Calculated properties

DFT (r2SCAN) predicts that the (211) facet of W2La2O9 in I2_13 has a surface energy of 0.75 J/m².
r²SCAN+rVV10 predicts that As2Te2Se in P2_1/c (temperature: 300) has a lattice thermal conductivity in its best direction at 300 K by the Boltzmann equation in r2SCAN of 1.77 W/(m K), a mean lattice thermal conductivity with one isotope of each element at 300 K by the Boltzmann equation in r2SCAN of 1.07 W/(m K), a share of the heat-carrying phonons' scattering that is by four-phonon collisions at 300 K by the Boltzmann equation in r2SCAN of 8.5 %, a free path beyond which half of the heat is carried at 300 K by the Boltzmann equation in r2SCAN of 15.3 nm, a lattice thermal conductivity along a at 300 K by the Boltzmann equation in r2SCAN of 1.71 W/(m K) and a lattice thermal conductivity along b at 300 K by the Boltzmann equation in r2SCAN of 0.38 W/(m K).
r²SCAN+D4 gives Nb2Zr in P-3m1 a density of 7.89 g/cm³, an energy above competing phases of 73 meV/atom and a states at Fermi level of 1.22 per eV per atom.
Boltzmann equation in PET-MAD, on a structure that the potential relaxed and DFT didn't gives InNbCs4P4 in P2_12_12 (temperature: 300) a mean lattice thermal conductivity at 300 K by the Boltzmann equation in a learned potential of 0.56 W/(m K), a lattice thermal conductivity in its best direction at 300 K by the Boltzmann equation in a learned potential of 1.05 W/(m K), a lattice thermal conductivity in its worst direction at 300 K by the Boltzmann equation in a learned potential of 0.27 W/(m K), a ratio of the best direction's lattice thermal conductivity to the worst's at 300 K by the Boltzmann equation in a learned potential of 3.93, a mean lattice thermal conductivity with one isotope of each element at 300 K by the Boltzmann equation in a learned potential of 0.56 W/(m K) and a mean width of the phonons, as a share of their frequency, at 300 K by the Boltzmann equation in a learned potential of 3.73 %.
DFT (r2SCAN) gives Pa2Ni2In in P4/mbm a volume of 19.5 Å³ per atom.
hybrid DFT (HSE06) predicts that GaGe2Si4As in I-42m has a calculated least direct gap of 1.18 eV.
DFT (r2SCAN) predicts that ordered Cd0.5Zn0.5I2 in I4_1cd has a bulk modulus of 6 GPa.
DFT (r2SCAN) predicts that TiMoTc2 in Fm-3m has a bulk modulus of 262 GPa.
evGW0 from r²SCAN predicts that Nb2MgO4 in Pnnm has a least direct gap by evGW0 of 2.39 eV.
DFT (PBEsol) gives Al3CoMn2 in P4/mmm a phonon-limited resistivity at 300 K along the best direction of 19.47 μΩ cm, a size of the mean spin polarisation of a current that phonons alone scatter of 0.00 % and a largest spin polarisation along any direction of a current that phonons alone scatter of 0.00 %.
In the lab, LiRuGa2 (Fm-3m) shows a volume of 14.03 Å³/atom (diffraction). DFT (r2SCAN) predicts that LiRuGa2 in Fm-3m has a volume of 13.5 Å³ per atom.
DFT (r2SCAN) gives Ti12Ir2PtSi in Fm-3 a volume of 15.7 Å³ per atom.
PBEsol, on the structure from r²SCAN+U gives V3Nb6O11 in P-3m1 an electronic permittivity in PBEsol of 20.83.
DFT (PBEsol) predicts that FeAl3N4 in P63mc has a shear modulus of 92 GPa and a Young's modulus of 240 GPa.
r²SCAN+rVV10 predicts that the (102) facet of Ca4LiNaSb2O2 in P4/mmm has a surface energy of 1.05 J/m².
r²SCAN with the gap of HSE06, with independent particles gives ZnAs2Cl2 in R-3m a film's extinction coefficient k at 193 nm of 1.41 and a film's refractive index n at 193 nm of 2.12.
Boltzmann equation in PET-MAD, on a structure that the potential relaxed and DFT didn't predicts that LaAgTl2Te3 in P6_3/mmc (temperature: 300) has a mean width of the phonons, as a share of their frequency, at 300 K by the Boltzmann equation in a learned potential of 14.10 %.
Boltzmann transport at a constant relaxation time (r²SCAN's bands fitted to HSE06's, with spin-orbit coupling) predicts that ZrTeS in P2_1/m (temperature: 600, bands: hse06, doping: 20) has a Seebeck coefficient with 10²⁰ electrons per cm³ at 600 K from the bands alone of -185 μV/K, a conductivity mass with 10²⁰ electrons per cm³ at 600 K of 0.73 mₑ, a complexity factor with 10²⁰ electrons per cm³ at 600 K of 2.3, a peak power factor with electrons at 600 K for 10 fs of 25.3 μW/(cm K²), a peak power factor with electrons at 600 K for 10 fs along the best axis of 47.2 μW/(cm K²) and a ratio of the best axis's peak power factor with electrons at 600 K to the worst axis's at that doping of 25.4.
Boltzmann equation in PET-MAD, on a structure that the potential relaxed and DFT didn't predicts that SnGa2CdP4 in I-4 (temperature: 300) has a share of the lattice thermal conductivity that is tunnelling between modes at 300 K by the Boltzmann equation in a learned potential of 0.23 %, a share of the heat-carrying phonons' scattering that is by four-phonon collisions at 300 K by the Boltzmann equation in a learned potential of 12.6 %, a free path beyond which half of the heat is carried at 300 K by the Boltzmann equation in a learned potential of 371.7 nm, a lattice thermal conductivity along a at 300 K by the Boltzmann equation in a learned potential of 23.94 W/(m K), a lattice thermal conductivity along b at 300 K by the Boltzmann equation in a learned potential of 23.94 W/(m K) and a lattice thermal conductivity along c at 300 K by the Boltzmann equation in a learned potential of 20.92 W/(m K).
r²SCAN+rVV10 predicts that HfTi2B6 in P6/mmm has a formation energy of -1.11 eV per atom.
r²SCAN+rVV10 gives V2TaTe6 in C2/m a magnetic moment of 0.40 μB per atom.
r²SCAN+DMFT at 600 K, paramagnetic, with an assumed rate for phonons gives VO in Pm-3m (double counting: following, bands: r2scan, kelvin: 600) (remark: with mostly assumed scattering) a resistivity at 600 K by DMFT of 54 μΩ cm.
In experiments on Lu2O3 (Ia-3), the thermal conductivity is 12.6 W/(m K) (bixbyite). Boltzmann equation in r²SCAN gives Lu2O3 in Ia-3 (temperature: 300) a mean lattice thermal conductivity at 300 K by the Boltzmann equation in r2SCAN of 13.79 W/(m K), a lattice thermal conductivity in r2SCAN at 300 K in the worst direction of 13.8 W/(m K), a ratio of the best direction's lattice thermal conductivity to the worst's at 300 K by the Boltzmann equation in r2SCAN of 1.00, a mean width of the phonons, as a share of their frequency, at 300 K by the Boltzmann equation in r2SCAN of 1.30 % and a share of the lattice thermal conductivity that is tunnelling between modes at 300 K by the Boltzmann equation in r2SCAN of 8.00 %.
Experimentally, PtAl2 (Fm-3m) has a formation enthalpy of -252 kJ/mol (quoted from the de Boer and Pretorius compilations). DFT (r2SCAN) gives fluorite-type PtAl2 in Fm-3m a formation energy of -0.97 eV per atom.